Computed values

compound	space group	case	functional	remark	result	measured
ScAsSb	P4/nmm	-	r2SCAN	-	formation enthalpy -0.64 eV/atom	-
Hf3ZrRu4	C2/m	-	MACE-MPA-0 (machine-learned potential)	-	formation enthalpy -0.77 eV/atom	-
NaGaAsH	P6₃mc	on the lattice of NaGaPH	r2SCAN	-	avg. NN distance rNN 1.996 angstrom; As-site bond length averaged over the 3 nearest neighbours 2.398 angstrom	-
CsMoSeO₆	P312	-	LDA	-	calculated band gap 0.00 eV	-
Cd₄STe₃	R3m	-	rMS-RPBEl	-	calculated direct band gap 0.533 eV	-
Ta₂Co₃NiSi₄	C222	on the lattice of Hf2Co3NiSi4	r2SCAN	-	bulk modulus 184 GPa	-
rutile GeO2	P42/mnm	-	PBEsol	-	density 6.144 g cm⁻³; avg. NN distance rNN 1.885 angstrom; a 4.426 angstrom; unit-cell parameter c 2.887 angstrom; Ge-site bond length averaged over the 6 nearest neighbours 1.896 angstrom	density = 6.239 g/cm³ (tetragonal, 298 K), a = 4.403, c = 2.865 Å (rutile)
CuFePb	P4/nmm	on the lattice of CuFeSb	r2SCAN	-	mean density of states in a window of roughly ±0.2 eV centred on EF 0.642 states/eV per atom; degree of spin polarisation around EF -48.15 %; max. atomic spin moment ms 2.878 μ_B	-
YGe₂	I4/mmm	-	AM05	-	mean density of states in a window of roughly ±0.2 eV centred on EF 0.653 states/eV per atom; average band velocity magnitude at EF 5.094 10⁵ m/s	-
C₆H₁₂O₂	P1̄	-	r2SCAN+D3(BJ)	-	cell volume per atom 8.2 Å³/atom	volume = 8.85 Å³/atom (150 K, diffraction)
Zr₃VC₃N	R3m	-	PBEsol	-	mean density of states in a window of roughly ±0.2 eV centred on EF 0.250 states/eV per atom; G_VRH 182.7 GPa; Young's modulus (Voigt–Reuss–Hill average) 443.4 GPa; second-order elastic constant C11 489.8 GPa; second-order elastic constant C12 128.5 GPa; second-order elastic constant C13 152.6 GPa	-
Sr₂IrRhZn₄	Amm2	-	HISS	-	mean density of states in a window of roughly ±0.2 eV centred on EF 0.416 states/eV per atom	-
LaFe₄Al₈	I4/mmm	-2.25% biaxial strain in the (001) plane	AM05	-	calculated band gap 0.00 eV	-
SrSnTeO6	P312	-	PBE0	-	cell volume per atom 14.6 Å³/atom	-
Mg₂PbBe₂Te₅	R3m	-	PET-MAD-S 1.6 (machine-learned potential)	without LO-TO splitting	highest phonon wavenumber at q = 0 (without LO–TO splitting) 443 1/cm	-
TcCuF₆	R3̄	-	r2SCAN	-	calculated band gap 0.00 eV	-